Calculated properties

Formula & Space group & Case & Functional & Remark & Atomic volume [A^3/atom] & measured \\
\hline
Heusler MnFe2Al & Fm-3m & +1.6% uniaxial strain along [110] & CHGNet 0.3.0 (machine-learned potential) & not the ground state & 11 & - \\
tetragonal diindium pentatelluride & #87 & - & PET-OMAD-S (machine-learned potential) & - & 33 & In2Te5 (C2/c): volume = 35.19 Å³/atom (diffraction) \\
table salt & - & - & CHGNet 0.3.0 (machine-learned potential) & - & 23 & volume = 22.43 Å³/atom (298 K, diffraction) \\
cubic Sr$_2$TiSnO$_6$ & #225 & - & WC & - & 13 & - \\
hexagonal InGaS$_3$ & #194 & - & r²SCAN & - & 21 & - \\
monoclinic SnGeSb$_4$Te$_8$ & #8 & biaxially strained by -1.2% in the (001) plane & GGA-PBEsol & - & 32 & - \\
monoclinic In$_3$Se$_2$S & #8 & biaxially strained by +1.5% in the (001) plane & SevenNet-0+D3(BJ) (machine-learned potential) & - & 29 & - \\
Ga2AlN3 & Cm & -4.5% biaxial strain in the (100) plane & PBEsol+D3 & - & 11 & - \\
trigonal NbVC & #156 & biaxially strained by +4.5% in the (11$\bar{2}$0) plane & vdW-DF-cx & - & 13 & - \\
rhombohedral Mg$_2$PCl & #160 & biaxially strained by -1.2% in the (0001) plane & GGA-PBE & - & 26 & - \\
tetragonal WCoGe$_2$Si$_2$ & #123 & - & MACE-MPA-0 (machine-learned potential) & - & 14 & - \\
hexagonal IrRhCu$_6$ & #187 & biaxially strained by +1.6% in the (0001) plane & GGA-PBEsol & - & 12 & - \\